compound & symmetry & system & functional & remark & result & measured \\
\hline
TiZrHf$_{2}$N$_{4}$ & Cm & ε$_{biax}$ = -3% in the (010) plane & GGA-PBEsol & - & cell volume per atom 11 Å³/atom & - \\
NaSc2LiO4 & C2/m & - & GGA-PBE & - & theoretical energy band gap 4.0 eV & - \\
NbTaO$_{5}$ & Pm & - & vdW-DF-C09 & - & theoretical E$_{g}$^dir 2.275 eV & - \\
TaScO$_{4}$ & Cmc2$_{1}$ & - & MACE-MPA-0 (machine-learned potential) & - & lowest zone-centre optic mode frequency (negative when imaginary) 60.93 cm-1 & - \\
Al3AsSb2 & I-4m2 & - & RPBE & - & harmonic mean of the directional hole effective masses 0.204 m_0 & - \\
HfGeSi$_{2}$O$_{8}$ & Pm & - & MACE-MPA-0 (machine-learned potential) & - & enthalpy of formation -2.7 eV/atom & - \\
In3Al3As2Sb4 & Cm & +2.25% uniaxial strain along [001] & GGA-PBE & - & cell volume per atom 31 Å³/atom & - \\
rock-salt PbTe & Fm-3m & - & GFN1-xTB (tight binding) & - & polycrystalline P-wave velocity 4.198 km/s; transverse acoustic velocity v$_{T}$ in polycrystalline form 2.320 km/s; elastic Debye temperature θ$_{D}$ 247.2 K & longitudinal speed of sound 2910 m/s (300 K, ultrasonic pulse-echo), transverse speed of sound 1.61 km/s (rock-salt, ultrasonic), Debye temperature 129 K (from fit of thermal expansion V(T), neutron powder diffraction) \\
HfNbCSi & R3m & - & PET-OMAD-S (machine-learned potential) & - & lowest zone-centre optic mode frequency (negative when imaginary) 131.1 cm-1 & - \\
CsBSe$_{3}$ & P2$_{1}$/c & -1% axial strain in the [010] direction & MACE-MPA-0+D3(BJ) (machine-learned potential) & - & E(ε) − E(0) 0.174 meV per atom; uniaxial stress σ (positive in tension) -0.194 GPa & - \\
NaRbF$_{2}$ & R$\bar{3}$m & - & GGA-PBEsol & without LO-TO splitting & maximum zone-center phonon frequency (no LO-TO splitting) 277 cm-1 & - \\
SrSbP & P4/nmm & - & SevenNet-l3i5 (machine-learned potential) & - & G$_{VRH}$ 11.69 GPa; E$_{VRH}$ 32.42 GPa; c$_{11}$ 85.19 GPa; c$_{12}$ 49.41 GPa; c$_{13}$ 15.77 GPa; c$_{33}$ 97.44 GPa & - \\
Co$_{2}$CaCO & Fmmm & external pressure of 8 GPa & r2SCAN+rVV10 & - & near-Fermi-level density of states (DOS, window half-width ≈ 0.2 eV) 0.485 states/eV per atom & - \\
wurtzite AlSb & P6$_{3}$mc & - & GGA-PBE & - & compression modulus 49 GPa & AlSb (zincblende, F-43m): bulk modulus 58 GPa \\
spinel Y$_{2}$CdSe$_{4}$ & - & sheared by +2.25% between the [110] and [001] axes & HSE06@PBE & - & theoretical energy band gap 1.4 eV & - \\
ZnCdMg$_{2}$Se$_{4}$ & P4/mmm & ε$_{biax}$ = -0.75% in the (110) plane & r²SCAN & - & E(ε) − E(0) 1.029 meV per atom; direction-averaged in-plane stress σ$_{ip}$ (positive for tension) -1.071 GPa & - \\
MoP & P$\bar{6}$m2 & - & vdW-DF-cx & - & lowest zone-centre optic mode frequency (negative when imaginary) 409.6 cm-1 & - \\
Hg$_{5}$Cd$_{2}$S$_{7}$ & R3m & - & Stillinger-Weber (force field) & without LO-TO splitting & maximum zone-center phonon frequency (no LO-TO splitting) 369 cm-1 & - \\
Si & Ia-3 & - & PET-OMat-S (machine-learned potential) & - & cell volume per atom 18 Å³/atom & volume 18.26 Å³/atom (diffraction) \\
CoNi3Si8 & Cmmm & - & LAK & - & near-Fermi-level density of states (DOS, window half-width ≈ 0.4 eV) 0.149 states/eV per atom & - \\
BiNaO$_{2}$ & C2/c & - & GGA-PBEsol & - & theoretical energy band gap 1.2 eV & - \\
ScZnAlO4 & R3m & -3% biaxial strain in the (0001) plane, other dimensions held & vdW-DF-cx & doubtful & harmonic mean of the directional hole effective masses 1.911 m_0 & - \\
Al$_{2}$NiCo & P4/mmm & ε$_{biax}$ = -2.4% in the (110) plane & EAM (force field) & - & E(ε) − E(0) -8.947 meV per atom; direction-averaged in-plane stress σ$_{ip}$ (positive for tension) 5.461 GPa & - \\
Zn3Sb2 & Pn-3m & - & GGA-PBEsol & - & crystallographic density D$_{x}$ 5.992 g/cm3; mean nearest-neighbour distance 2.705 Å; cell length a 6.246 Å; average Sb-site bond length (6 nearest neighbors) 2.705 Å & Zn3Sb2 (orthorhombic): density 6.33 g/cm³ \\